DFT results

CrCo5Al4 in #123, (110) face, 8.0 Å slab
functional: r2SCAN meta-GGA
near-Fermi-level density of states (DOS, window half-width ≈ 0.2 eV): 0.599 states/eV per atom
DOS spin polarization near EF: 14.26 %
largest atomic spin magnetic moment: 2.530 Bohr magnetons

SnGe3STe3 in #6
functional: SG4
volume per atom: 26 Å3/atom

stannite Cu2HgSnSe4 in #121, Sn-site Pd (PdSn), 1 out of 5
functional: PET-OMat-S (machine-learned potential)
ΔE_sub: 1.3 eV

Cr2InS4 in #141
functional: r²SCAN+rVV10
near-Fermi-level density of states (DOS, window half-width ≈ 0.4 eV): 0.366 states/eV per atom
DOS spin polarization near EF: 73.63 %
largest atomic spin magnetic moment: 3.213 Bohr magnetons

CdZn2SeTe2 in C222, As substituting for Se, 1 in 4
functional: DFT (PBEsol)
near-Fermi-level density of states (DOS, window half-width ≈ 0.4 eV): 0.212 states/eV per atom

Mn6FeGaN2 in #225, N-site P (PN), 1 out of 8
functional: HISS
M_tot per cell: 101.1 Bohr magnetons
largest atomic spin magnetic moment: 3.721 Bohr magnetons

ScNiAlN in #129, (100) face, 6.6 Å slab
functional: HSE06 hybrid DFT
calculated E_gap: 0.0 eV

CsLaTe2 in #160
functional: SG4
conduction-band effective mass: 0.64 m_e

Cd5SSe4 in #119
functional: DFT (PBEsol)
volume per atom: 27 Å3/atom

Mg2CdZnSe4 in #121, (100) face, 8.9 Å slab
functional: r2SCAN meta-GGA
E_vac − E_CBM: 5.5 eV

LiAlSe2 in I-42d, Ge substituting for Al, 25% Ge
functional: HSE06 hybrid DFT
calculated widest DOS gap near the Fermi level EF: 1.818 eV
calculated HOMO-LUMO energy gap ΔEHL: 0.000 eV
experimental value: undoped LiAlSe2 (Pna21): band gap 3.6 eV (powder, optical band gap)

CuZnO2 in P3m1, Bi substituting for Cu, 11.1% Bi
functional: DFT (PBEsol)
near-Fermi-level density of states (DOS, window half-width ≈ 0.4 eV): 0.648 states/eV per atom

cubic perovskite barium ruthenium trioxide in #221
functional: HSE06 hybrid DFT
largest atomic spin magnetic moment: 1.493 Bohr magnetons

nickel orthovanadate (Ni3V2O8) in #64, vanadium-site Ga (Ga_V), 1 out of 4
functional: r2SCAN meta-GGA
ΔE_sub: 4.8 eV

YNiSn in #157, Sn-site In (InSn), 1 out of 9
functional: HSE06 hybrid DFT
ΔE_sub: 0.5 eV

HfIrGa5 in #123, neutral native Hf interstitial (Hf_i), 28 atoms per supercell, pure elements as reference
functional: DFT (PBEsol)
formation energy: -0.3 eV